Simulation summary

We ran rev-vdW-DF2 on paralaurionite (HPbOCl) and found that its atomic volume is 18 Å³/atom. Experiment gives HPbOCl (C2/m) a volume of 17.49 Å³/atom (diffraction).
We ran PET-MAD-S 1.6 (machine-learned potential) on AlB₅P₅N [P31m] and found that its atomic volume is 12 Å³/atom.
We ran LDA on Co₄Cu₃Ag [P6̄m2] and found that its atomic volume is 11 Å³/atom.
When LiAg₃O₂ [R3̄m] is calculated with GGA-PBE, the atomic volume is 17 Å³/atom. When LiAg3O2 (Ibam) is measured, the volume is 14.10 Å³/atom (diffraction).
When Ga₈Al₂AsP₃Sb₆ [P1] is calculated with GGA-PBE, the atomic volume is 26 Å³/atom.
When calcium titanate [R3̄] is calculated with r²SCAN, the atomic volume is 12 Å³/atom. When CaTiO3 (Pnma) is measured, the volume is 11.18 Å³/atom (298 K, diffraction).
We ran GGA-PBEsol on PtPdSi [I4̄m2] and found that its atomic volume is 15 Å³/atom.
When LaNiSi₂ [Cmcm] is calculated with GGA-PBEsol, the atomic volume is 18 Å³/atom.
When ordered GeSe₀.₅S₀.₅ [Pmc2₁] is calculated with rev-vdW-DF2, the atomic volume is 22 Å³/atom.
When ordered Ge₀.₅Sn₂.₅N₄ [Pm] is calculated with GGA-PBEsol, the atomic volume is 16 Å³/atom.
We ran GGA-PBEsol on InGaScAlO₆ [R3] and found that its atomic volume is 11 Å³/atom.
We ran rev-vdW-DF2 on ordered NiS₀.₅Se₀.₅ [P4mm] and found that its atomic volume is 17 Å³/atom.
When Ta5WNb2C6 [Pm] is calculated with GGA-PBEsol, the atomic volume is 12 Å³/atom.
We ran r²SCAN on zinc-blende indium nitride and found that its atomic volume is 16 Å³/atom. As measured, InN (P63mc) has a volume of 15.39 Å³/atom (diffraction).
When BaSnZr₂O₆ [Pmm2] is calculated with r²SCAN, the atomic volume is 15 Å³/atom.
We ran PET-OMat-S (machine-learned potential) on ordered Pt₃Si₁.₅Ge₀.₅ [C2/m] and found that its atomic volume is 16 Å³/atom.